wolframite-type gallium tantalate by PET-OMAD-S (machine-learned potential) => average volume per atom 10.6 Å3/atom
tetragonal Cu2 Ni5 Ti1 (I4/mmm, No. 139), +0.8% (001) biaxial strain by MACE-MPA-0 (machine-learned potential) => average volume per atom 11.8 Å3/atom
TiW2 (P63/mmc) by PBEsol => average volume per atom 16.9 Å3/atom
Nb4MnRu (Pmmn) by r²SCAN => average volume per atom 16.0 Å3/atom
monoclinic Na1 S4 Sn2 Y1 (P2/m, No. 10) by r²SCAN => average volume per atom 23.6 Å3/atom
rhombohedral Be2 Mg1 S5 Zn2 (R3m, No. 160) by SevenNet-l3i5 (machine-learned potential) => average volume per atom 18.4 Å3/atom
orthorhombic ordered Cd₀.₅Zn₀.₅GeO₂ (Imm2, No. 44) by r2SCAN+rVV10 => average volume per atom 13.6 Å3/atom
La6Sn3O2 (I4/mmm) by PBEsol => average volume per atom 28.1 Å3/atom
rhombohedral cadmium indium sulfide (CdIn₂S₄) (R-3m, No. 166) by PET-MAD-S 1.6+D3(BJ) (machine-learned potential) => average volume per atom 21.6 Å3/atom; vs expt.: CdIn2S4 (Fd-3m): volume 22.48 Å³/atom (diffraction)
orthorhombic tungsten(VI) oxide (Pbcn, No. 60), -3% (001) biaxial strain by r²SCAN => average volume per atom 13.1 Å3/atom; vs expt.: unstrained WO3 (P21/c): volume 13.22 Å³/atom (diffraction)
CsAuF4 (P4/mmm) by SG4 => average volume per atom 19.9 Å3/atom
rhombohedral Ba1 Mg1 Zn2 (R3m, No. 160), -2% uniaxial deformation along [0001] by r2SCAN+SOC => average volume per atom 27.1 Å3/atom